{"compound": "ordered Mg₀.₅Cd₀.₅Ag", "space_group": "Fm3̄m", "method": "DFT (PBE)", "average volume per atom [Å^3/atom]": 19, "measured": "volume = 18.29 Å³/atom (diffraction)"}
{"compound": "LaCuSb₂", "space_group": "P4/nmm", "method": "r2SCAN meta-GGA", "average volume per atom [Å^3/atom]": 25}
{"compound": "Fe2TlP2", "space_group": "I4/mmm", "method": "r2SCAN meta-GGA", "average volume per atom [Å^3/atom]": 19}
{"compound": "La₃SbS₃", "space_group": "Cc", "method": "r2SCAN meta-GGA", "average volume per atom [Å^3/atom]": 26}
{"compound": "AsClF₄", "space_group": "Imm2", "method": "r²SCAN+rVV10", "average volume per atom [Å^3/atom]": 18}
{"compound": "LaGeI", "space_group": "P3̄m1", "method": "r²SCAN+rVV10", "average volume per atom [Å^3/atom]": 32}
{"compound": "Ba₂HfS₄", "space_group": "I4/mmm", "method": "r²SCAN+rVV10", "average volume per atom [Å^3/atom]": 27}
{"compound": "Y₂Ru₂Rh₃B₄", "space_group": "Fmmm", "method": "r2SCAN meta-GGA", "average volume per atom [Å^3/atom]": 14}
{"compound": "ScZnAsO", "space_group": "R3̄m", "method": "HSE06+D3", "average volume per atom [Å^3/atom]": 15}
{"compound": "Ga₂Al₃Ge₃Te₄", "space_group": "P3̄m1", "method": "r²SCAN+rVV10", "average volume per atom [Å^3/atom]": 28}
{"compound": "KBaMgF₅", "space_group": "P4/nmm", "method": "r2SCAN meta-GGA", "average volume per atom [Å^3/atom]": 15}
{"compound": "Ba₂IrPtGa₂", "space_group": "P6̄m2", "method": "r²SCAN+rVV10", "average volume per atom [Å^3/atom]": 26}
{"compound": "BaCu₂Te₂", "space_group": "Pnma", "method": "r²SCAN+rVV10", "average volume per atom [Å^3/atom]": 25}
{"compound": "alpha-BiB3O6", "space_group": "C2", "method": "r2SCAN meta-GGA", "average volume per atom [Å^3/atom]": 11, "measured": "volume = 11.13 Å³/atom (diffraction)"}
{"compound": "MnCu3", "space_group": "Pm-3m", "method": "r2SCAN meta-GGA", "average volume per atom [Å^3/atom]": 12}
{"compound": "tetragonal LiBO₂", "method": "r2SCAN meta-GGA", "average volume per atom [Å^3/atom]": 7, "measured": "LiBO2 (P21/c): volume = 9.26 Å³/atom (diffraction)"}
{"compound": "LuSnSbO6", "space_group": "P21/c", "method": "r2SCAN meta-GGA", "average volume per atom [Å^3/atom]": 12}
{"compound": "Cu11Mg3Al19Te37", "space_group": "P1", "method": "r2SCAN meta-GGA", "average volume per atom [Å^3/atom]": 29}
{"compound": "Ca₅Pd₂Ge", "space_group": "Fmmm", "method": "r2SCAN meta-GGA", "average volume per atom [Å^3/atom]": 27}
{"compound": "Ir₂AlB₂", "space_group": "I4/mmm", "method": "DFT (PBE)", "average volume per atom [Å^3/atom]": 11}
{"compound": "Be7Te5Se2", "space_group": "P21", "method": "HSE06 hybrid DFT", "average volume per atom [Å^3/atom]": 21}
{"compound": "KMgH3", "space_group": "Pm-3m", "method": "r2SCAN meta-GGA", "average volume per atom [Å^3/atom]": 13, "measured": "volume = 13.04 Å³/atom (diffraction)"}
{"compound": "Rh₈Cu₃Sn₆", "space_group": "R3̄", "method": "DFT (PBEsol)", "average volume per atom [Å^3/atom]": 16}
{"compound": "La₂Ir₃Al₃", "space_group": "P4/nmm", "method": "r2SCAN meta-GGA", "average volume per atom [Å^3/atom]": 20}